Simulation summary

As measured, HgTe (F-43m) has a volume of 33.50 Å³/atom (diffraction). When zinc-blende HgTe is calculated with LAK, the volume is 37.9 Å³/atom.
When Sn₅SiGe₆ [#156] (under biaxial strain of -1% in the (0001) plane) is calculated with PET-OMAD-S (machine-learned potential), the volume is 26.9 Å³/atom.
When Ti₃VAl₂N₂ [#164] (P3̄m1 configuration, 0% heteroatomic pairs) is calculated with PBEsol, the volume is 12.6 Å³/atom.
When MgPd4Zn2Ga [Amm2] is calculated with PET-OMat-S (machine-learned potential), the volume is 14.9 Å³/atom.
When Sr3CaO12 [C2] is calculated with SevenNet-l3i5 (machine-learned potential) (remark: doubtful: it relaxed to a cell whose proportions differ from the given one's by over 8%), the volume is 14.6 Å³/atom.
When NiWSb₂ [#194] is calculated with r2SCAN, the volume is 18.7 Å³/atom.
When Ta₂FeSi₂ [#127] (under an applied pressure of 6 GPa) is calculated with r2SCAN, the volume is 13.8 Å³/atom.
We ran r2SCAN on CoRh [Pnma] and found that its volume is 12.6 Å³/atom.